DFT results

compound; symmetry; method; result; experimental value
HgAs4; P41212; HSE06; calculated smallest direct band-gap energy E_g,dir 0.39 eV; -
PtHfTiO6; P312; r²SCAN+U; calculated smallest direct band-gap energy E_g,dir 2.43 eV; -
Ga2BiSb2; Cmc2_1, no. 36; BEEF-vdW; calculated smallest direct band-gap energy E_g,dir 0.33 eV; -
Hf2ZrO6; I4/m, no. 87; r²SCAN0; "calculated smallest direct band-gap energy E_g,dir 7.39 eV; mass per unit volume 6.35 g/cm^3; formation energy with respect to competing phases 154 meV/atom"; -
TaVO4; Pmm2, no. 25; r²SCAN+U; calculated smallest direct band-gap energy E_g,dir 0.60 eV; -
ScInMoO6; Pbcn, no. 60; r²SCANh; "calculated smallest direct band-gap energy E_g,dir 3.14 eV; mass per unit volume 5.56 g/cm^3; formation energy with respect to competing phases 52 meV/atom"; -
GdBiCr2O6; Pmc21; HSE06; "calculated smallest direct band-gap energy E_g,dir 4.26 eV; calculated band gap with SOC 3.90 eV"; -
Si5C6; R-3c, no. 167; HSE06; "calculated smallest direct band-gap energy E_g,dir 3.71 eV; mass per unit volume 3.14 g/cm^3; formation energy with respect to competing phases 427 meV/atom"; -
Ba2SiO4; P2_13, no. 198; r²SCAN0; "calculated smallest direct band-gap energy E_g,dir 6.55 eV; calculated band gap with SOC 6.51 eV; mass per unit volume 4.59 g/cm^3; formation energy with respect to competing phases 110 meV/atom"; Ba2SiO4 (Pnma): density = 5.48 g/cm³ (Eu2+-activated phosphor)
Pb2Bi2Te2Se2S; P-3m1, no. 164; HSE06+D3; "calculated smallest direct band-gap energy E_g,dir 0.49 eV; mass per unit volume 8.18 g/cm^3; formation energy with respect to competing phases 2 meV/atom"; -
Lu2O3; C2/c; HSE06; "calculated smallest direct band-gap energy E_g,dir 4.73 eV; mass per unit volume 9.36 g/cm^3"; "Lu2O3 (Ia-3): band gap = 5.79 eV (optical spectra); Lu2O3 (cubic, Ia-3): density = 9.41 g/cm³ (298 K)"
CoO(OH); Pnma, no. 62; HSE06; calculated smallest direct band-gap energy E_g,dir 4.14 eV; -